DFT results

* Cr2AlVSe6 in R3: rSCAN (remark: doubtful: it includes the strain energy of another functional's geometry) formation energy -0.88 eV/atom
* ordered Hf0.5Zr0.5N in P4/mmm, #123: SCAN formation energy -1.98 eV/atom
* CoPb4Y2Zn4 in Pmm2, #25: SevenNet-l3i5 (machine-learned potential) formation energy -0.18 eV/atom
* BaAlGa in P-6m2: rSCAN (remark: doubtful: it includes the strain energy of another functional's geometry) formation energy -0.42 eV/atom
* IrO2 in Pa-3, #205: DFT-LDA (remark: doubtful: it includes the strain energy of another functional's geometry) formation energy -1.13 eV/atom [expt.: IrO2 (P42/mnm): formation enthalpy -57.4 kcal/mol (298 K)]
* CHf4N3 in C2/m, #12, initial space group C2/m, form 2: DFT (PBE) formation energy -1.73 eV/atom
* ordered Mg0.25Cd0.25Zn0.5O in Pm, #6: PBE+D3 (remark: doubtful: it includes the strain energy of another functional's geometry) formation energy -1.55 eV/atom
* GeBiSbSe4 in R3m: rVV10 formation energy -0.29 eV/atom
* SnO in Fm-3m: r2SCAN+rVV10 formation energy -0.86 eV/atom [expt.: SnO (P4/nmm): formation enthalpy -285.8 kJ/mol (298 K, Barin thermochemical tables)]
* ordered Ba0.5Sr0.5MoO3 in Fm-3m, #225: r2SCAN+rVV10 (remark: doubtful: it includes the strain energy of another functional's geometry) formation energy -2.70 eV/atom
* ordered K3Ta0.5Nb0.5Se4 in R3, #146: DFT (PBE) formation energy -1.14 eV/atom
* Ni3PtSeTe3 in P3m1, #156: revTPSS (remark: doubtful: it includes the strain energy of another functional's geometry) formation energy -0.15 eV/atom
* Zr2HfO6 in I4/mmm: DFT (r2SCAN) formation energy -3.78 eV/atom
* ordered In0.8Al0.2Sb in R3m, #160: DFT (PBEsol) formation energy -0.07 eV/atom
* TaMo3S8 in P-6m2: DFT-LDA (remark: doubtful: it includes the strain energy of another functional's geometry) formation energy -1.11 eV/atom
* ordered Sn0.25Si0.25Ge0.5 in P3m1, #156: DFT (PBEsol) formation energy 0.10 eV/atom